First-principles data

D022 tantalum trialuminide
functional: PBE
average volume per atom: 16.0 Å³/atom
measured: volume 15.75 Å³/atom (293 K, diffraction)

Nb2TaN3 in Amm2
functional: r2SCAN+rVV10
density of electronic states g(E) within roughly 0.2 eV on either side of the Fermi level: 0.057 states/eV per atom

GaCo3NbTa in P-6m2
functional: PBE
average volume per atom: 13.3 Å³/atom

GeSb2S4 in R3m, +1% [0001] uniaxial strain, lateral dimensions fixed
functional: r2SCAN+rVV10
theoretical min. direct gap: 0.273 eV